| crystal | space group | system | method | remark | result | lab value |
|---|---|---|---|---|---|---|
| MgBeSe2 | Cm | - | DD-r2SCANH | - | computed smallest direct gap 4.541 eV | - |
| MgCd2Zn2O5 | R3m | - | r2SCAN0 | - | computed smallest direct gap 2.720 eV | - |
| Na2AlGaS4 | I-4 | - | evGW@r2SCAN | - | computed smallest direct gap 5.575 eV | - |
| S | P3221 | +1.5% uniaxial strain along [0001] | HSE06+D3 | - | computed smallest direct gap 3.467 eV; energy relative to the unstrained cell 2.379 meV/atom; uniaxial stress, positive in tension 1.988 GPa | - |
| CsVOBrCl3 | P1 | +2% biaxial strain in the (100) plane | N12-SX | - | computed smallest direct gap 2.250 eV | - |
| NaICl2 | P63/mmc | - | DD-RSH-CAM | - | computed smallest direct gap 4.210 eV | - |
| ordered SnS1.5Se0.5 | Ima2 | -2% biaxial strain in the (001) plane | LDA+SOC | - | computed smallest direct gap 0.528 eV | - |
| chalcopyrite AgAlSe2 | I-42d | at 1.5 GPa | HSE | - | computed smallest direct gap 2.386 eV | AgAlSe2 (chalcopyrite, I-42d) at ambient pressure: band gap = 2.55 eV |
| Sr2ScTaO6 | I4/m | - | GGA-PBEsol | - | computed smallest direct gap 3.538 eV | - |
| NaGeH | P21/m | - | WC | doubtful: the gap is so narrow that the bands may be crossed or inverted | computed smallest direct gap 0.100 eV | - |
| Ag2CdGeTe4 | I-42m | - | HSE | - | computed smallest direct gap 0.530 eV | - |
| Na2HgSe2 | I4/mmm | +1.6% biaxial strain in the (001) plane | evGW0@PBEsol | - | computed smallest direct gap 3.177 eV | - |
| MgSiN2 | P3m1 | on the lattice of MgGeN2 | HSEsol | - | computed smallest direct gap 2.308 eV | MgSiN2 (Pna21): smallest direct gap = 6.35 eV (film, optical transmittance) |
| CaAgSCl | R-3m | on the lattice of CaAgSeCl | HSE06+D3 | - | computed smallest direct gap 2.913 eV | - |
| B4 MgSe | - | +2% biaxial strain in the (0001) plane, other dimensions held | evGW0@PBEsol | - | computed smallest direct gap 4.094 eV | unstrained MgSe (zincblende, F-43m): band gap = 4.0 eV |
| LaPbSbO6 | P312 | at 20 GPa | evGW0@PBEsol | - | computed smallest direct gap 4.478 eV | - |
| Rb2CaCl2I2 | I4/mmm | +2% biaxial strain in the (001) plane | GLLB-SC | - | computed smallest direct gap 7.650 eV | - |
| cubic antiperovskite Ca3NBi | - | at 2 GPa | B3LYP | - | computed smallest direct gap 1.553 eV | - |
| CdB2PbO6 | R-3 | +2.4% biaxial strain in the (10-10) plane, other dimensions held | M06-SX | - | computed smallest direct gap 3.599 eV | - |
| MgAgCl3 | P-31m | - | r2SCAN+D4+SOC | - | computed smallest direct gap 3.658 eV | - |
| K2NaPO4 | I-4 | - | RS-DDH | - | computed smallest direct gap 8.177 eV | - |
| MgGa4P4S | R3m | on the lattice of CdGa4P4S | RS-DDH | - | computed smallest direct gap 2.048 eV | - |
| ScAl5N6 | P-4m2 | - | r2SCAN50 | - | computed smallest direct gap 6.875 eV | - |
| MgHg5Se2Te4 | Cm | at 2 GPa | HSE | - | computed smallest direct gap 0.317 eV | - |
| Sr2ScNbO6 | R-3 | - | GGA-PBEsol | - | computed smallest direct gap 3.188 eV | - |
| Pb3Mg3Se5Te | P3m1 | - | r²SCAN | - | computed smallest direct gap 1.829 eV | - |
| Al2BNP2 | Cm | on the lattice of Ga2BNP2 | HSE | - | computed smallest direct gap 1.143 eV | - |
| Sr2SBr2 | R-3m | - | optB86b-vdW | - | computed smallest direct gap 3.964 eV | - |
| ordered ZnSe0.25Te0.75 | Pmm2 | - | HSE | - | computed smallest direct gap 1.933 eV | - |
| Zn3SeTe2 | Imm2 | - | MS-B86bl | - | computed smallest direct gap 1.255 eV | - |
| LaAsO3 | R3m | - | HSE | - | computed smallest direct gap 5.504 eV | - |
| delafossite AgInO2 | R-3m | +2.4% uniaxial strain along [1-100] | HSEsol | - | computed smallest direct gap 2.571 eV; energy relative to the unstrained cell 3.821 meV/atom; uniaxial stress, positive in tension 3.546 GPa | unstrained AgInO2 (3-layer polytype, R-3m): smallest direct gap = 3.0 eV (powder, diffuse reflectance) |